Simulation summary

Formula  Symmetry  Theory  Atomic volume [Å^3/atom]  measured
Fe5Si2Ge  I4/mmm  LDA  10.3  -
Sr4Ir2Cd3In  Cm  GGA-PBEsol  27.5  -
PbGe3Si14C2  Pm, #6  GGA-PBEsol  19.3  -
SnNi2Sr2Si3  Cm, #8  HSE06  19.6  -
La2Ru2Ga  C2/c  MACE-MPA-0 (machine-learned potential)  22.1  -
Ca2AsH  P4/nmm  MACE-MPA-0 (machine-learned potential)  19.9  -
Ag2SiTeSe2  Imm2, #44  PET-MAD-S 1.6 (machine-learned potential)  26.8  -
Mo2YLaN6  Pm, #6  PET-OMAD-S (machine-learned potential)  15.9  -
Hg4CdSe2Te3  R3m, #160  MACE-MPA-0 (machine-learned potential)  34.6  -
ZnTe  P4/nmm, #129  r2SCAN+rVV10  27.6  ZnTe (F-43m): volume 28.08 Å³/atom (diffraction)
LiBC  P6_3/mmc, #194  MACE-MPA-0 (machine-learned potential)  7.7  -
SnAuHf4N2  P-6m2, #187  GGA-PBEsol  15.9  -